Computed values

r2SCAN+rVV10 shifted to the HSE06 gap predicts that BaOsO4I (C2/m, No. 12) has a b-axis refractive index at 589 nm of 2.24, a refractive index for 589 nm light polarised parallel to the a-axis of 2.28 and a refractive index along c* at a wavelength of 589 nm of 2.72.
r2SCAN+U+rVV10 shifted to the HSE06 gap gives Rb2KWCl8 (P-1) a n(589 nm) at 30° from c of 1.82, an index of refraction at 589 nm along a principal axis tilted 40° from a of 1.88 and a real part of the refractive index at 589 nm with the electric field 19° off the b axis of 1.95.
r2SCAN shifted to the HSE06 gap gives Ag2PdF4 (P2_1/c, No. 14) an index of refraction at 589 nm along a principal axis tilted 9° from a of 1.90, a b-axis refractive index at 589 nm of 1.98 and a refractive index n for 589 nm light polarised almost normal to the a–b plane of 2.06.
r2SCAN+U shifted to the HSE06 gap gives Ba8CoTi3Si8O32 (P4) a refractive index for 589 nm light polarised normal to the c axis of 1.79 and a n_c(589 nm) of 1.85.
r2SCAN+rVV10 shifted to the HSE06 gap predicts that Ca2PoI2 (P-3m1, No. 164) has a refractive index for 589 nm light polarised normal to the c axis of 2.33 and a n_c(589 nm) of 2.27.
r2SCAN shifted to the HSE06 gap predicts that BaHg2F8 (C2, No. 5) has a refractive index n for 589 nm light polarised almost normal to the a–b plane of 1.68, a b-axis refractive index at 589 nm of 2.01 and an index of refraction at 589 nm along a principal axis tilted 4° from a of 2.36.
r2SCAN shifted to the HSE06 gap predicts that alpha-zinc silicate has a refractive index for 589 nm light polarised normal to the c axis of 1.68 and a n_c(589 nm) of 1.70. Experiment gives Zn2SiO4 (R-3) a refractive index of 1.694 (willemite, at 589 nm, in the basal plane) and a refractive index of 1.719 (powder, at 589 nm, along c, grain immersion in white light).
r2SCAN+rVV10 shifted to the HSE06 gap predicts that C10H26O6P2Sn (P-1, No. 2) has an index of refraction at 589 nm along a principal axis tilted 51° from a of 1.58, a n(589 nm) at 40° from c of 1.60 and a n(589 nm) at 50° from c of 1.63.
r2SCAN+rVV10 shifted to the HSE06 gap gives RbDyGeBr6 (P312, No. 149) a refractive index for 589 nm light polarised normal to the c axis of 2.00 and a n_c(589 nm) of 1.95.
r2SCAN+rVV10 shifted to the HSE06 gap predicts that C2O2Cl4 (P2_1/c, No. 14) has a n(589 nm) at 15° from c of 1.64, a b-axis refractive index at 589 nm of 1.69 and an index of refraction at 589 nm along a principal axis tilted 38° from a of 1.73.
r2SCAN shifted to the HSE06 gap gives BiAuO2 (R-3m, No. 166) a refractive index for 589 nm light polarised normal to the c axis of 2.63 and a n_c(589 nm) of 2.41.
r2SCAN+rVV10 shifted to the HSE06 gap predicts that C7H6Cl2N2S (P-1, No. 2) has a real part of the refractive index at 589 nm with the electric field 47° off the b axis of 1.67, a real part of the refractive index at 589 nm with the electric field 43° off the b axis of 1.91 and a n(589 nm) at 33° from c of 2.13.
r2SCAN+U+rVV10 shifted to the HSE06 gap predicts that TlCu2MnCl8 (P-1, No. 2) has an index of refraction at 589 nm along a principal axis tilted 26° from a of 1.94, a real part of the refractive index at 589 nm with the electric field 28° off the b axis of 2.30 and a n(589 nm) at 58° from c of 2.49.
r2SCAN+rVV10 shifted to the HSE06 gap predicts that C12H9MnO3S (P2_1/m, No. 11) has an index of refraction at 589 nm along a principal axis tilted 29° from a of 1.86, a n(589 nm) at 22° from c of 2.04 and a b-axis refractive index at 589 nm of 2.14.
r2SCAN+rVV10 shifted to the HSE06 gap gives RaPb2Br6 (P-31m, No. 162) a refractive index for 589 nm light polarised normal to the c axis of 2.05 and a n_c(589 nm) of 2.04.
r2SCAN+U shifted to the HSE06 gap predicts that ZnNi2WO6 (R3) has a refractive index for 589 nm light polarised normal to the c axis of 2.32 and a n_c(589 nm) of 2.24.
r2SCAN+rVV10 shifted to the HSE06 gap gives Rb2Ba3US6 (C2/m) a real part of the refractive index at 589 nm with the electric field 4° off the b axis of 2.06, an index of refraction at 589 nm along a principal axis tilted 5° from a of 2.07 and a refractive index n for 589 nm light polarised almost normal to the a–b plane of 2.12.
r2SCAN+rVV10 shifted to the HSE06 gap gives C2H8Br3CdN (P21/c) a n(589 nm) for E ⊥ bc of 1.80, a b-axis refractive index at 589 nm of 1.82 and a n_c(589 nm) of 1.84.
r2SCAN shifted to the HSE06 gap gives La2S6O21 (P-1, No. 2) a n(589 nm) at 38° from c of 1.60, an index of refraction at 589 nm along a principal axis tilted 30° from a of 1.60 and an index of refraction at 589 nm for light polarized almost perpendicular to the ac-plane of 1.61.
r2SCAN+rVV10 shifted to the HSE06 gap gives Cs2Tl3Cl5 (C2/m) a b-axis refractive index at 589 nm of 1.87, a refractive index n for 589 nm light polarised almost normal to the a–b plane of 1.92 and an index of refraction at 589 nm along a principal axis tilted 5° from a of 1.94.
r2SCAN shifted to the HSE06 gap gives zinc tetraphosphide (P4_12_12, No. 92) a refractive index for 589 nm light polarised normal to the c axis of 3.99 and a n_c(589 nm) of 3.88.
r2SCAN shifted to the HSE06 gap predicts that Cs2Cd(SeO3)2 (R-3m, No. 166) has a refractive index for 589 nm light polarised normal to the c axis of 1.87 and a n_c(589 nm) of 1.74.
r2SCAN+rVV10 shifted to the HSE06 gap gives Tl2HfI5Br (I4mm, No. 107) a refractive index for 589 nm light polarised normal to the c axis of 2.46 and a n_c(589 nm) of 2.45.
r2SCAN shifted to the HSE06 gap gives RbClF2 (P6_3/mmc, No. 194) a refractive index for 589 nm light polarised normal to the c axis of 1.36 and a n_c(589 nm) of 1.73.
r2SCAN shifted to the HSE06 gap+SOC gives CsTl2Br2Cl (I4/mmm, No. 139) a refractive index for 589 nm light polarised normal to the c axis of 2.13 and a n_c(589 nm) of 2.05.
r2SCAN+rVV10 shifted to the HSE06 gap predicts that C12H16Cl4N2O6Pt (P-1, No. 2) has a n(589 nm) at 44° from c of 1.67, an index of refraction at 589 nm along a principal axis tilted 27° from a of 1.94 and an index of refraction at 589 nm for light polarized almost perpendicular to the ac-plane of 1.99.
r2SCAN+rVV10 shifted to the HSE06 gap predicts that Li2YNpCl8 (P2/m) has an index of refraction at 589 nm along a principal axis tilted 38° from a of 1.75, a n(589 nm) at 40° from c of 1.81 and a b-axis refractive index at 589 nm of 1.85.
r2SCAN shifted to the HSE06 gap gives LiCoTiSe3 (P21/m) an index of refraction at 589 nm along a principal axis tilted 31° from a of 2.89, a n(589 nm) at 52° from c of 3.71 and a b-axis refractive index at 589 nm of 3.52.
r2SCAN shifted to the HSE06 gap predicts that Cm2GeMoO8 (I-4, No. 82) has a refractive index for 589 nm light polarised normal to the c axis of 2.24 and a n_c(589 nm) of 2.14.
r2SCAN+rVV10 shifted to the HSE06 gap predicts that Tl5Ag3(P2S6)2 (C2/c, No. 15) has a b-axis refractive index at 589 nm of 2.70, a refractive index n for 589 nm light polarised almost normal to the a–b plane of 2.72 and an index of refraction at 589 nm along a principal axis tilted 6° from a of 2.81.
r2SCAN shifted to the HSE06 gap predicts that Ca10Al6Si13N30 (P1, No. 1) has an index of refraction at 589 nm along a principal axis tilted 35° from a of 2.09, a real part of the refractive index at 589 nm with the electric field 35° off the b axis of 2.09 and a refractive index along c* at a wavelength of 589 nm of 2.12.
r2SCAN shifted to the HSE06 gap+SOC predicts that Bi3InS6 (P2_1/m, No. 11) has an index of refraction at 589 nm along a principal axis tilted 4° from a of 3.86, a refractive index n for 589 nm light polarised almost normal to the a–b plane of 3.99 and a b-axis refractive index at 589 nm of 4.43.